{"formula": "SrMgCl4", "sg": "P4/mmm", "xc": "HSE06", "calculated direct gap Eg,dir [eV]": 4.467}
{"formula": "orthorhombic tridymite (silica)", "sg": "C2221", "case": "ε_biax = +1% in the (100) plane", "xc": "PBE", "calculated direct gap Eg,dir [eV]": 5.479, "measured": "unstrained SiO2 (P42/mnm): optical gap 8.75 eV (single crystal, 290 K, optical absorption threshold)"}
{"formula": "orthorhombic ordered Sn0.5Ge0.5S", "sg": "Pmc21", "xc": "GW (G₀W₀@PBE)", "calculated direct gap Eg,dir [eV]": 1.540}
{"formula": "cassiterite (tin dioxide)", "xc": "GW (G₀W₀@PBEsol)", "calculated direct gap Eg,dir [eV]": 2.429, "measured": "band gap 3.6 eV (300 K, optical)"}
{"formula": "tetragonal AlGa2PAs2", "sg": "I-4m2", "xc": "WC", "calculated direct gap Eg,dir [eV]": 1.276}
{"formula": "rhombohedral GaYS3", "sg": "R3c", "case": "pressurized to 0.5 GPa", "xc": "PBEsol", "calculated direct gap Eg,dir [eV]": 2.343}
{"formula": "cubic boron nitride", "xc": "LDA", "calculated direct gap Eg,dir [eV]": 8.669, "measured": "BN (hexagonal (layered), P63/mmc): smallest direct gap 6.42 eV (film, 300 K, photocurrent excitation spectroscopy)"}
{"formula": "ordered MoS1.5Se0.5", "case": "two-dimensional structure", "xc": "HSE06", "calculated direct gap Eg,dir [eV]": 2.054}